Simulation summary

At the DFT-PBEsol level, PtCu3 (space group R-3m, #166) shows a calculated band gap of 0.00 eV. Experimentally, PtCu3 (disordered fcc (A1), Fm-3m) has a band gap of 0 eV (metallic, no gap).

At the DFT-PBEsol level, Zr4Mo (space group C2/m, #12) shows a calculated band gap of 0.00 eV.

According to GW (G0W0 from r2SCAN), bct Si (space group I4/mmm) (at 4 GPa) has a calculated band gap of 0.68 eV. In the lab, Si (diamond-type) at ambient pressure shows a band gap of 1.1 eV (indirect).

According to PBEsol+SOC, ZnV2Ga4 (space group I4/mmm) has a calculated band gap of 0.00 eV.

According to rVV10, CdZn5S4Te2 (space group P3m1, #156) has a calculated band gap of 0.00 eV.

According to PBEsol+D3(BJ), Al3As2Sb (space group I-4m2, #119) (biaxially strained by +2.25% in the (110) plane, cell otherwise fixed) has a calculated band gap of 0.87 eV.

According to DFT-PBEsol, Pb3S2Se (space group C2/c) (-2.4% biaxial strain in the (001) plane, other dimensions held) has a calculated band gap of 0.00 eV.

According to HISS+SOC, kesterite-type Cu2ZnGeSe4 (with the lattice vectors of Cu2ZnSnSe4) has a calculated band gap of 1.19 eV. Experiment gives unstrained Cu2ZnGeSe4 (I-4) a band gap of 1.38 eV (powder, diffuse reflectance).

At the evGW@r2SCAN level, ordered Sn0.5Si0.5O2 (space group Cmmm, #65) (under an applied pressure of 5 GPa) shows a calculated band gap of 5.69 eV.

At the DFT (LDA) level, ZrPd3Au2 (space group Cmmm, #65) (under biaxial strain of +1% in the (001) plane) shows a calculated band gap of 0.00 eV.

According to GW (G0W0 from HSE06), Mg3BeN2O (space group P4/mmm, #123) has a calculated band gap of 3.22 eV.

According to DFT (LDA), Sr4ZnO5 (space group I4, #79) (with the lattice vectors of Ca4ZnO5) has a calculated band gap of 3.04 eV.